How well do first-principles methods describe CsErS2 (R-3m)?

### Lattice constant a
| source | value | notes |
|---|---|---|
| PBEsol | 4.039 Å | calculated |
| expt. | 4.039 Å | - |

### Lattice constant c
| source | value | notes |
|---|---|---|
| PBEsol | 23.55 Å | calculated |
| expt. | 24.017 Å | - |